{"formula": "intermetallic BaMgAg2In2", "sg": "P-3m1, no. 164", "case": "Pb_In, 25% Pb substitution", "xc": "r²SCAN", "density of states within about 0.4 eV of the Fermi energy [states/eV per atom]": 0.448}
{"formula": "MgLa2P2 (magnesium lanthanum phosphide)", "case": "(100)-oriented slab, ca. 12 Å thick, in the ordered crystal's own setting, outermost La sites occupied by Y", "xc": "LDA", "electron work function [eV]": 3.2}
{"formula": "VWMoMn", "sg": "F-43m", "case": "neutral V-on-Mn antisite, 32-atom cell, from the pure elements", "xc": "r²SCAN", "remark": "doubtful: the cells may be in different spin or electronic states, so their differences needn't come from the stated change", "defect formation enthalpy ΔHf [eV]": -1.3}
{"formula": "intermetallic Sr5MgZn2", "sg": "Fmmm, no. 69", "case": "Mg_Zn⁰, cell size N_atoms = 32", "xc": "HSE", "density of states within about 0.4 eV of the Fermi energy [states/eV per atom]": 0.931}
{"formula": "Sn2HfF8 (tin hafnium fluoride)", "case": "v_F⁰ (site 3 of 3) in a sheet, cell size N_atoms = 33", "xc": "r²SCAN+D3(BJ)", "remark": "doubtful", "CBM depth below vacuum [eV]": 3.1}
{"formula": "NaAgCd2In2S6", "sg": "Pm, no. 6", "xc": "GGA-PBEsol", "volume per atom [Å³ per atom]": 25}
{"formula": "ordered Si0.5Sn0.5(10-10)", "sg": "P-3m1, no. 164", "case": "14.7 Å layer with hydrogen surface passivation", "xc": "r²SCAN", "CBM depth below vacuum [eV]": 3.7}
{"formula": "intermetallic Zr5In3", "sg": "P63/mcm, no. 193", "case": "O_i⁰, cell size N_atoms = 32", "xc": "LDA", "density of states within about 0.4 eV of the Fermi energy [states/eV per atom]": 0.993}
{"formula": "intermetallic Mo8Ru(110)", "sg": "I4/mmm, no. 139", "case": "13.2 Å thin film", "xc": "HISS", "calculated band gap [eV]": 0.0}
{"formula": "Zr2Ta2WC5 (zirconium tantalum tungsten carbide)", "sg": "C2/m, no. 12", "case": "(100) surface, 9.2 Å thin film", "xc": "r²SCAN+SOC", "remark": "doubtful: it includes the strain energy of another functional's geometry", "γ_surf [J m⁻²]": 3.3}
{"formula": "AuAlS2 (gold aluminum sulfide)", "sg": "C2/c, no. 15", "case": "(001) surface, 8.8 Å thin film", "xc": "mTASK", "calculated minimum vertical band gap [eV]": 3.348}
{"formula": "VNbMo2O10 (vanadium niobium molybdenum oxide)", "sg": "P4mm, no. 99", "case": "Va_O⁰ (next to 1 Mo and 1 Nb), 28-atom cell, chemical potentials of the pure elements", "xc": "HSE", "remark": "doubtful: it includes the strain energy of another functional's geometry", "defect formation enthalpy ΔHf [eV]": 4.7}
{"formula": "CaRu2C2 (calcium ruthenium carbide)", "sg": "I4/mmm, no. 139", "case": "(100) surface, 7.5 Å thin film", "xc": "PET-OMat-S (machine-learned potential)", "γ_surf [J m⁻²]": 1.2}
{"formula": "InAl3N3As", "sg": "Pm, no. 6", "case": "Te_As, 1 of 4 replaced", "xc": "HSE", "density of states within about 0.4 eV of the Fermi energy [states/eV per atom]": 0.083}
{"formula": "gallium(III) selenide (Ga2Se3)", "sg": "C2/m, no. 12", "case": "Se_i⁰, 30-atom supercell, Ga-rich conditions", "xc": "SOGGA11", "remark": "doubtful: it includes the strain energy of another functional's geometry", "defect formation enthalpy ΔHf [eV]": 2.5}
{"formula": "intermetallic YZnSn", "sg": "P63/mmc, no. 194", "case": "Ca_Y (next to 6 Zn), 1 of 12 replaced", "xc": "rev-vdW-DF2", "density of states within about 0.4 eV of the Fermi energy [states/eV per atom]": 0.185}
{"formula": "intermetallic CaAuZn2", "case": "(010)-oriented slab, around 10 Å in thickness, indices relative to the ordered structure's axes", "xc": "r²SCAN", "electron work function [eV]": 2.9}
{"formula": "intermetallic CaScZnGa(110)", "sg": "F-43m, no. 216", "case": "4.9 Å thin film", "xc": "r²SCAN+SOC", "electron work function [eV]": 2.8}
{"formula": "Ra2PbTeO6", "sg": "Fm-3m, no. 225", "xc": "HSE", "cell parameter a [Å]": 8.741, "density [g/cm³]": 8.781, "mean nearest-neighbour distance [Å]": 2.217, "closest atom–atom distance [Å]": 1.933}
{"formula": "intermetallic Au2Ga2Sn", "sg": "P63/mmc, no. 194", "xc": "r²SCAN", "cell parameter a [Å]": 4.280, "length of lattice vector c [Å]": 12.85, "density [g/cm³]": 10.62, "mean nearest-neighbour distance [Å]": 2.650, "closest atom–atom distance [Å]": 2.596}
{"formula": "La2CuPd5Ni4", "sg": "Cmmm", "xc": "r²SCAN", "density of states within about 0.4 eV of the Fermi energy [states/eV per atom]": 0.914}
{"formula": "hafnium disulfide (HfS2)", "sg": "R-3m, no. 166", "xc": "WC", "direction-averaged hole mass mh (harmonic mean) [m_0]": 0.358}
{"formula": "Zr4AuGe (zirconium gold germanide)", "sg": "P4/mcc, no. 124", "xc": "PET-OMat-S (machine-learned potential)", "lowest optical-branch frequency at the BZ center (negative for an imaginary mode) [1/cm]": 61.55}
{"formula": "intermetallic CaLaPt4In2(11-20)", "sg": "P-6m2, no. 187", "case": "4.6 Å thin film", "xc": "r²SCAN", "density of states within about 0.2 eV of the Fermi energy [states/eV per atom]": 0.518}
{"formula": "monoclinic vanadium ditelluride", "xc": "rMS-RPBEl", "density of states within about 0.2 eV of the Fermi energy [states/eV per atom]": 0.523, "spin polarization near the Fermi level [%]": 50.91, "largest single-site spin moment (m_max) [μB]": 1.821}
{"formula": "NbV3Mo2Si2 (niobium vanadium molybdenum silicide)", "sg": "Pmm2, no. 25", "xc": "r²SCAN", "mean Nb–neighbor distance (14 nearest neighbors) [Å]": 2.811}
{"formula": "Bi7SbP6Se2", "sg": "Cm, no. 8", "xc": "HSE", "calculated band gap [eV]": 0.0}
{"formula": "intermetallic Ti4In", "case": "(010)-oriented slab, ~8 Å slab cut parallel to the {001} planes of the tetragonal parent structure", "xc": "WC", "remark": "doubtful: the cells may be in different spin or electronic states, so their differences needn't come from the stated change", "electron work function [eV]": 3.2}
{"formula": "triclinic strontium magnesium molybdate", "case": "H_O (site 1 of 3), 1 of 24 replaced", "xc": "HSE", "remark": "doubtful: the run may have ended in a false, metastable or unconverged electronic or spin state", "calculated widest gap in the density of states around EF [eV]": 3.258, "calculated E_gap (HOMO-LUMO) [eV]": 0.000, "largest single-site spin moment (m_max) [μB]": 0.273, "measured": "undoped Sr2MgMoO6 (P-1): optical gap = 2.7 eV (at room temperature, from the onset of optical absorption)"}
{"formula": "PdAu12Ag3", "sg": "P4/mmm", "case": "neutral Ag vacancy (site 1 of 2), 32-atom cell, from the pure elements", "xc": "r²SCAN", "defect formation enthalpy ΔHf [eV]": 0.6}
{"formula": "intermetallic CoNi2Cu5", "sg": "Pm, no. 6", "case": "O_i⁰, cell size N_atoms = 32", "xc": "r²SCAN", "maximum host-atom displacement [Å]": 0.177}
{"formula": "CdZnSSe(100)", "sg": "Pmn21, no. 31", "case": "8.1 Å thin film", "xc": "r²SCAN+D4", "CBM depth below vacuum [eV]": 3.8}